DFT results

SG4 predicts that Ti2ZnSn in C2/m has a volume of 16.7 Å³/atom.
r2SCAN+D3(BJ)-ATM predicts that the scandium bismuth telluride Sc₂BiTe in C2/m has a volume of 25.9 Å³/atom.
GGA-PBEsol gives intermetallic ZrPtPdIn in F-43m a volume of 17.6 Å³/atom.
optPBE-vdW predicts that Y2GaSi2 in P4/mbm has a volume of 21.0 Å³/atom.
r²SCAN predicts that In2Pd3Zn in P4/mmm has a volume of 16.3 Å³/atom.
r²SCAN predicts that As4 B1 In4 Sb1 in R3m has a volume of 26.9 Å³/atom.
r2SCAN+D3(BJ)-ATM gives stannite-type Cu₂CdSiTe₄ (+1% (110) biaxial strain) a volume of 27.9 Å³/atom.
GGA-PBEsol gives intermetallic Ba₂Au₂Sn in Immm a volume of 29.1 Å³/atom.
GGA-PBEsol gives Zr2PtAl3 in Cmmm a volume of 17.3 Å³/atom.
LDA gives the hafnium selenide HfSe in I4₁md a volume of 18.6 Å³/atom.
WC gives AgCuIn2Se4 in I-42m a volume of 25.7 Å³/atom.
r²SCAN predicts that InS in Pnnm (+1% biaxial strain in the (001) plane) has a volume of 25.3 Å³/atom. When unstrained InS (Pnnm) is measured, the volume is 23.29 Å³/atom (diffraction).
OFR2 predicts that Bi2 O2 S1 in Fmmm has a volume of 17.4 Å³/atom.
r2SCAN-L predicts that Pd4GeSi in P4/mmm has a volume of 16.3 Å³/atom.
SCAN+rVV10 gives Al3 As3 S2 Se1 Si3 in P31m a volume of 23.0 Å³/atom.
SCAN+rVV10 gives intermetallic TaNi₃ in Fmmm a volume of 11.8 Å³/atom. When TaNi3 (Pmmn) is measured, the volume is 12.34 Å³/atom (diffraction).
PET-MAD-S 1.6 (machine-learned potential) predicts that ordered Hg₀.₄Zn₀.₆S₀.₄Te₀.₆ in Imm2 (-2% [100] uniaxial strain) has a volume of 27.0 Å³/atom.
PET-MAD-S 1.6+D3(BJ) (machine-learned potential) gives ScAl4N5 in I-4m2 (-0.75% uniaxial strain along [100]) a volume of 11.0 Å³/atom.
r²SCAN gives ZrPtPdZn in I-4m2 a volume of 16.1 Å³/atom.
SevenNet-0 (machine-learned potential) predicts that the titanium cobalt phosphide Ti₂CoP in Amm2 has a volume of 13.8 Å³/atom.
r2SCAN+SOC gives As1 C1 Hf1 Ti1 in P6₃mc a volume of 14.6 Å³/atom.
SevenNet-0 (machine-learned potential) gives ordered In₀.₆Al₀.₄P₀.₄Sb₀.₆ in R3m (+1.5% (0001) biaxial strain) a volume of 30.4 Å³/atom.
PET-OMat-S (machine-learned potential) predicts that the silver nickel aluminum oxide AgNi₂AlO₄ in I-42m has a volume of 12.3 Å³/atom.
GFN1-xTB (tight binding) gives the beryllium telluride BeTe in P-3m1 (remark: doubtful: it relaxed to a cell whose proportions differ from the given one's by over 8%) a volume of 23.8 Å³/atom.
GGA-PBEsol gives ordered Hf₀.₅Ti₂.₅MoGa₂ in C2/m (+1.6% (001) biaxial strain) a volume of 16.0 Å³/atom.
PET-OMAD-S (machine-learned potential) predicts that Ge2 In1 O7 Y1 in C2 has a volume of 13.4 Å³/atom.
PET-OMat-S (machine-learned potential) gives SiGeO4 in I-4 (1 + 1 superlattice) a volume of 15.9 Å³/atom.
r²SCAN predicts that α-cristobalite GeO₂ has a volume of 14.7 Å³/atom. In the lab, GeO2 (P42/mnm) shows a volume of 9.20 Å³/atom (diffraction).
r²SCAN predicts that Cd2Sn2P3Sb in C2 (+3% biaxial strain in the (010) plane) has a volume of 28.3 Å³/atom.
PET-OMAD-S (machine-learned potential) predicts that the tantalum oxide Ta₂O₅ in Pmmn (-3% [010] uniaxial strain) has a volume of 13.6 Å³/atom. Measurements on unstrained Ta2O5 (Pmmm) find a volume of 12.73 Å³/atom (diffraction).
GGA-PBEsol predicts that Pt2SeS in Fmmm (-2.25% uniaxial strain along [100]) has a volume of 19.5 Å³/atom.
r²SCAN gives intermetallic AlY₂Sc in P4/mmm a volume of 26.6 Å³/atom.